DFT results

We ran r²SCAN on Pb3ZnSSe3 [Cm, No. 8] (on the lattice of Pb3CdSSe3) and found that its bulk elastic modulus is 20 GPa.
We ran r²SCAN+D3(BJ) on PdS2Br6 [P-1] (on the lattice of PdSe2Br6) and found that its bulk elastic modulus is 8 GPa.
When ScInS2 [P-3m1, No. 164] is calculated with PET-MAD-S 1.6 (machine-learned potential), the bulk elastic modulus is 46 GPa.
When NaLaZr2O6 [R3] is calculated with GGA-PBEsol, the bulk elastic modulus is 138 GPa.
When Ga2Al4Sb3As3 [P3m1, No. 156] is calculated with MACE-MPA-0 (machine-learned potential), the bulk elastic modulus is 60 GPa.
We ran MACE-MPA-0 (machine-learned potential) on CoNiAl [I4mm, No. 107] and found that its bulk elastic modulus is 160 GPa.
When MgVCo4Ga2 [P4/mmm, No. 123] is calculated with MACE-MPA-0 (machine-learned potential), the bulk elastic modulus is 165 GPa.
When W4Mn3 [R-3m, No. 166] is calculated with GGA-PBEsol, the bulk elastic modulus is 275 GPa.
We ran GGA-PBEsol on PtCu6 [R-3] and found that its bulk elastic modulus is 184 GPa.
When Mg2RhAl3 [R-3m, No. 166] (at 10 GPa) is calculated with r²SCAN, the bulk elastic modulus is 141 GPa.
When TaTi2O6 [P312] is calculated with SevenNet-l3i5 (machine-learned potential), the bulk elastic modulus is 177 GPa.
When Hf3Pt [Cmcm, No. 63] is calculated with r²SCAN, the bulk elastic modulus is 131 GPa.
When Sr3MgO [Pm-3m, No. 221] is calculated with PET-OMat-S (machine-learned potential), the bulk elastic modulus is 32 GPa.
In the lab, Mg2Ge (Fm-3m) shows a bulk modulus of 54.6 GPa (single crystal, from measured single-crystal elastic constants). When cubic Mg2Ge is calculated with LDA, the bulk elastic modulus is 56 GPa.
We ran PET-OMat-S (machine-learned potential) on Ti3VC2P2 [P-6m2] (P-6m2 order with 20% unlike pairs) and found that its bulk elastic modulus is 188 GPa.
We ran r²SCAN+D3(BJ) on Sb4Se3 [R-3m, No. 166] and found that its bulk elastic modulus is 36 GPa.